Computed values

CuTe<sub>2</sub>Cl, 2D sheet | HSE06+D3(BJ) | calculated lowest direct band-gap energy E<sub>dir</sub>: 2.122 eV
FeO (Fm-3m), started as rocksalt | PBE | cell volume per atom: 10.0 Å³ per atom; vs observed: volume = 10.12 Å³/atom (298 K, diffraction)
LuNbC<sub>2</sub> (R-3m) | MACE-MPA-0 (machine-learned potential) (remark: without LO-TO splitting) | highest phonon wavenumber at q = 0 (without LO–TO splitting): 598 1/cm
FeNi2O4 (Fd-3m), -2.25% biaxial strain in the (001) plane | LDA (VWN) (remark: doubtful) | electronic density of states near the Fermi level (within about 0.4 eV): 0.744 states/eV per atom
MgCdGe<sub>2</sub>O<sub>4</sub> (Pm), lattice fixed to that of MgCdSn<sub>2</sub>O<sub>4</sub> | HSE06@PBE | calculated band gap E<sub>g</sub>: 1.86 eV
Cd<sub>3</sub>Hg<sub>2</sub>Se<sub>5</sub> (I-4m2) | PET-OMat-S (machine-learned potential) | cell volume per atom: 30.3 Å³ per atom
Y<sub>2</sub>Te<sub>2</sub>S (R-3m) | LDA | softest optical mode frequency at q = 0 (negative if unstable): 55.15 1/cm
zinc-blende aluminum nitride | LDA | volumetric mass density: 3.306 g cm⁻³ | average nearest-neighbour interatomic distance: 1.884 angstrom | a-axis lattice constant: 4.351 angstrom | shortest Al nearest-neighbor distance: 1.884 angstrom; vs observed: a = 4.35 Å (zincblende); AlN (hexagonal, P63mc): density = 3.26 g/cm³ (theoretical)
VSiC2 (P3m1), spins ferromagnetic | PBEsol | electronic density of states near the Fermi level (within about 0.4 eV): 0.520 states/eV per atom | spin polarization P close to the Fermi level: 12.78 % | maximum local spin moment: 0.429 μB
Na<sub>3</sub>LiS<sub>4</sub> (P-6m2), -3% uniaxial deformation along [0001] | GW (G₀W₀@PBE) | calculated lowest direct band-gap energy E<sub>dir</sub>: 2.949 eV
Co<sub>2</sub>FeZn (P4/mmm) | MACE-MPA-0 (machine-learned potential) (remark: without LO-TO splitting) | highest phonon wavenumber at q = 0 (without LO–TO splitting): 227 1/cm
Zr<sub>2</sub>WVO<sub>8</sub> (Cmmm) | r2SCAN+rVV10 | electronic density of states near the Fermi level (within about 0.4 eV): 0.295 states/eV per atom | spin polarization P close to the Fermi level: 71.11 % | maximum local spin moment: 1.910 μB